Calculated properties

Compound & Space group & System & Theory & Remark & Result & measured \\
\hline
InS & Pnnm & +1% uniaxial strain along [001] & HSE06 hybrid DFT & - & V/N 25.6 A^3/atom & unstrained InS (Pnnm): volume = 23.29 Å³/atom (diffraction) \\
Sn2SSe & R3m & - & RPA@r2SCAN & doubtful: it includes the strain energy of another functional's geometry & ΔH$_f$ -0.39 eV/atom & - \\
Ni3Se & Cmcm & - & AM05 & - & electronic density of states near the Fermi level (within about 0.2 eV) 1.128 states/eV per atom & - \\
As1 Ba1 Mo1 O6 & P$\bar{3}$1c, trigonal & - & r2SCAN meta-GGA & - & magnetic moment 0.11 μ_B/atom & - \\